First-principles data

rutile titanium(IV) oxide (No. 136) | DFT-PBEsol | calculated lowest direct bandgap 1.813 eV; vs expt.: smallest direct gap = 3.2 eV (rutile)
orthorhombic SbNbO4 (No. 65) | GW (G₀W₀@LDA) | calculated lowest direct bandgap 0.931 eV; vs expt.: SbNbO4 (Pna21): band gap = 3.12 eV (powder)
Sb2Se2Te, sheet, +1.5% biaxial strain in its plane | LAK | calculated lowest direct bandgap 1.189 eV
monoclinic Na6TaNbO16 (No. 5) | DFT (LDA) | calculated lowest direct bandgap 2.416 eV
orthorhombic RbAuSe (No. 63) | DFT-r2SCAN | calculated lowest direct bandgap 2.414 eV
cubic SrMgGe (No. 216), in the unit cell of CaMgGe | DFT (LDA) | calculated lowest direct bandgap 0.768 eV
tetragonal lead metastannate (PbSnO3) (No. 99) | DFT-HSE06 | calculated lowest direct bandgap 3.818 eV; vs expt.: PbSnO3 (Fd-3m): band gap = 2.8 eV (powder, UV-vis diffuse reflectance)
trigonal Ga3AlN4 (No. 156), -2.25% strain along [0001], no Poisson relaxation | rev-vdW-DF2 | calculated lowest direct bandgap 2.293 eV; vs expt.: Ga3AlN4 (alloy, P63mc): band gap = 3.95 eV (film, 106 nm, 300 K, spectroscopic ellipsometry)
monoclinic InAl3N4 (No. 6) | HSE06@PBE | calculated lowest direct bandgap 3.181 eV
trigonal Ga4TeSe3 (No. 156) | GW (G₀W₀@PBEsol) | calculated lowest direct bandgap 1.192 eV
cubic In3GaP4 (No. 215), -1% axial strain in the [111] direction | PBE0@PBE | calculated lowest direct bandgap 2.287 eV; vs expt.: In0.75Ga0.25P (P63mc): band gap = 1.6 eV (nanostructure, 10 K, photoluminescence assigned to band-to-band emission)
zinc blende ZnS, under biaxial strain of +2% in the (001) plane, other dimensions fixed | HSE06@PBE | calculated lowest direct bandgap 3.148 eV; vs expt.: unstrained ZnS (β, F-43m): band gap = 3.54 eV (300 K)
monoclinic CdSnO2 (No. 11), pressure: 8 GPa | optB88-vdW (remark: doubtful: the gap is so narrow that the bands may be crossed or inverted) | calculated lowest direct bandgap 0.780 eV
Li2SnN2 (P-3m1), +1.12% shear strain between [0001] and [1-100] | DFT-PBEsol | calculated lowest direct bandgap 2.256 eV
monoclinic SnGeSi10 (No. 8), under biaxial strain of -3% in the (100) plane | HSE06@PBE | calculated lowest direct bandgap 1.291 eV
InGaTe2, sheet | PBE0@PBE | calculated lowest direct bandgap 2.751 eV
orthorhombic calcium dichloride (No. 58) | HSE06@PBE | calculated lowest direct bandgap 7.219 eV; vs expt.: band gap = 10.5 eV (single crystal, XPS and quantum yield)
monoclinic Ta3NbO10 (No. 6) | PBE0@PBE | calculated lowest direct bandgap 5.193 eV
orthorhombic Pb2AsTaO6 (No. 38) | DFT-PBE | calculated lowest direct bandgap 1.492 eV
AlB3N4 (Pm) | GW (G₀W₀@PBE) | calculated lowest direct bandgap 4.772 eV
SrCdF4 (R-3m), at 4 GPa | RPBE | calculated lowest direct bandgap 4.984 eV
trigonal Cd7ZnS8 (No. 156), under biaxial strain of +0.8% in the (11-20) plane | HSE06@PBE | calculated lowest direct bandgap 2.111 eV
rhombohedral K2TaNbO6 (No. 160), under biaxial strain of +0.75% in the (0001) plane | PBE0@PBE | calculated lowest direct bandgap 4.828 eV
trigonal Mg2CdZnTe4 (No. 156) | PBE0@PBE | calculated lowest direct bandgap 2.677 eV